DFT results

Ba2B6O13H4 (#4), structure from r2SCAN relaxation | G0W0@r2SCAN, plus r2SCAN's shift by spin-orbit coupling | theoretical E_gap 8.69 eV
defect chalcopyrite CdGa2S4 (I-4), on the r2SCAN structure | DD-RSH-CAM with spin-orbit coupling | theoretical E_gap 3.89 eV [experiment: band gap = 3.44 eV]
zincblende BeSe (#216), structure from r2SCAN relaxation | evGW0 | theoretical E_gap 4.39 eV [experiment: band gap = 4.2 eV]
argyrodite (Ag8GeS6), structure from r2SCAN relaxation | DD-RSH-CAM with spin-orbit coupling | theoretical E_gap 1.75 eV [experiment: band gap = 1.4 eV (single crystal)]
PrB6 (Pm-3m) | SCAN (remark: 4f levels left out) | theoretical E_gap 0.00 eV
ureyite (CrNaSi2O6) | MS2 | theoretical E_gap 3.28 eV
Na2SiO3 (#36) | HSE06+D3 | theoretical E_gap 5.93 eV
fluorite-type SrCl2 | r2SCAN+rVV10 | theoretical E_gap 5.87 eV [experiment: band gap = 7.5 eV (Cl K and L2)]
trirutile CoSb2O6 | r2SCAN0 | theoretical E_gap 3.42 eV [experiment: optical gap = 1.82 eV (powder, UV-visible spectroscopy)]
In2ZnTe4 (#82), r2SCAN+rVV10 optimized structure | G0W0@r2SCAN | theoretical E_gap 1.96 eV [experiment: band gap = 1.4 eV (roughly, a direct gap, at an unstated temperature, by optical absorption)]
AsSeI (#14), r2SCAN+rVV10 optimized structure | CAM-B3LYP | theoretical E_gap 4.68 eV
Mg3Sb2 (#164), r2SCAN+rVV10 optimized structure | evGW0 | theoretical E_gap 0.98 eV [experiment: band gap = 0.82 eV (0 K)]
chalcopyrite AlCuTe2 | HSE06+D3 | theoretical E_gap 2.26 eV [experiment: band gap = 2.06 eV]
colquiriite AlCaLiF6 | r2SCAN0 | theoretical E_gap 11.61 eV [experiment: optical gap = 10.7 eV (optical absorption edge)]
Sm2O3 (C2/m) | LAK (remark: 4f levels left out) | theoretical E_gap 4.32 eV [experiment: Sm2O3 (B-form, C2/m): optical gap = 5.04 eV (film, 298 K, UV absorption edge)]
HgCl2 (#62), r2SCAN+rVV10 optimized structure | LC-ωPBE | theoretical E_gap 9.64 eV [experiment: band gap = 4.4 eV]
Ba2ZnV2O8 (P21/c) | rVV10 | theoretical E_gap 3.27 eV
cubic Sc2O3 (#206), structure from r2SCAN relaxation | HSE | theoretical E_gap 5.69 eV [experiment: band gap = 6.0 eV (approximate)]
LiMgPO4 (Pnma) | revPBE | theoretical E_gap 5.42 eV
wurtzite ZnS (#186), structure from r2SCAN relaxation | B3LYP | theoretical E_gap 3.71 eV [experiment: band gap = 3.91 eV (2H, 2 K, gap at Gamma)]
orthorhombic GaLaO3 (#62), structure from r2SCAN relaxation | r2SCAN0 | theoretical E_gap 6.68 eV [experiment: band gap = 4.4 eV (orthorhombic perovskite)]
ZrSeS (#156) | optB88-vdW | theoretical E_gap 0.58 eV [experiment: ZrSeS (P-3m1): band gap = 1.46 eV (single crystal, n-type, approximate)]
cubic Li2S | HSEsol | theoretical E_gap 4.18 eV
B4C (#8) | revPBE+D3 | theoretical E_gap 2.86 eV [experiment: B4C (R-3m): band gap = 2.09 eV (optical measurements)]
GdFe3(BO3)4 (R32) | PBE0 | theoretical E_gap 4.55 eV
CaF2 (#225) | rVV10 | theoretical E_gap 6.83 eV [experiment: band gap = 12.1 eV (bulk)]
InBiBa2S5 (#36) | B3LYP | theoretical E_gap 2.65 eV [experiment: band gap = 1.55 eV (UV-vis-NIR optical absorption)]
hexagonal perovskite Ta4Ba5O15 | HSEsol | theoretical E_gap 4.55 eV [experiment: band gap = 4.06 eV (undoped)]
monoclinic NiP2, structure from r2SCAN relaxation | HISS | theoretical E_gap 1.40 eV [experiment: band gap = 0.73 eV (optical absorption edge at room temperature)]
RbSn2Br5 (I4/mcm), on the r2SCAN+rVV10 structure | LC-ωPBE | theoretical E_gap 7.50 eV [experiment: optical gap = 3.08 eV (powder, 295 K, diffuse reflectance)]
Al4BaSe7 (#7), r2SCAN+rVV10 optimized structure | PBE0 | theoretical E_gap 4.02 eV
RuO2 (#205) | r2SCANh | theoretical E_gap 0.57 eV [experiment: RuO2 (rutile, P42/mnm): band gap = 0 eV (metallic, no gap)]